First-principles data

At the vdW-DF-C09 level, alpha-titanium nitride bromide (uniaxially strained by -4.5% along [001]) shows a volume of 17.0 Å³ per atom. In experiments on unstrained TiNBr (Pmmn), the volume is 18.26 Å³/atom (diffraction).
At the GGA-PBEsol level, Cu2InAlO4 (space group P-3m1) shows a lowest optical phonon frequency at Γ (imaginary shown as negative) of 45.47 1/cm.
At the r²SCAN level, ZrVSi4 (space group P2, No. 3) shows a ρ of 4.830 g/cm^3, an average nearest-neighbor distance ⟨dNN⟩ of 2.537 Å, a unit-cell edge length a of 4.787 Å, a b of 6.605 Å, a length of lattice vector c of 8.302 Å and an angle between the a and c axes of the conventional cell of 90.86 degrees.
According to GGA-PBE, Bi2Sb2SeTe5 (space group Pm, No. 6) has a unit-cell edge length a of 7.528 Å, a b of 4.346 Å, a length of lattice vector c of 10.90 Å, a ρ of 6.589 g/cm^3, an average nearest-neighbor distance ⟨dNN⟩ of 3.022 Å and an angle between the a and c axes of the conventional cell of 103.1 degrees.
At the PBE+D3(BJ) level, ReWS2Se2 (space group P-6m2, No. 187) (uniaxially strained by -2% along [1-100]) shows a D(EF) of 0.310 states/eV per atom, a ΔE vs. the undeformed cell of 4.404 meV atom⁻¹ and a uniaxial tensile stress (negative in compression) of -4.028 GPa.
At the GGA-PBEsol level, hafnium titanate (space group I-4m2, No. 119) (biaxial ε∥ = -0.8%, (001) plane) (remark: doubtful) shows a lowest optical phonon frequency at Γ (imaginary shown as negative) of -84.01 1/cm.
At the GGA-PBE level, Ga2AlN3 (space group I-4m2, No. 119) shows a Hill shear modulus of 107.9 GPa, an E_VRH of 269.3 GPa, a C11 of 356.1 GPa, a C12 of 44.16 GPa and a C13 of 136.5 GPa.
According to GGA-PBEsol, HgGeO3 (space group R32) (-3% biaxial strain in the (0001) plane) has a strain along the (0001) plane normal of 2.846 %.
At the GFN1-xTB (tight binding) level, CoNi4Si10 (space group I4/mmm, No. 139) (uniaxially strained by -3% along [100]) shows a volume of 15.0 Å³ per atom.
At the PET-OMAD-S (machine-learned potential) level, Ga3AlAs4 (space group P-4m2) shows a volume of 22.8 Å³ per atom.
At the GGA-PBE level, ZrTi3O8 (space group P2/m, No. 10) (biaxial ε∥ = -3%, (100) plane) shows a hole eff. mass (directional harmonic avg.) of 4.375 m_e, a ΔE vs. the undeformed cell of 19.55 meV atom⁻¹ and a direction-averaged in-plane stress σip (positive for tension) of -9.082 GPa.
According to GGA-PBE, MgCdSSe (space group P3m1, No. 156) (biaxial ε∥ = -2.4%, (10-10) plane) (remark: without LO-TO splitting) has a highest Γ-point phonon frequency of 305 1/cm.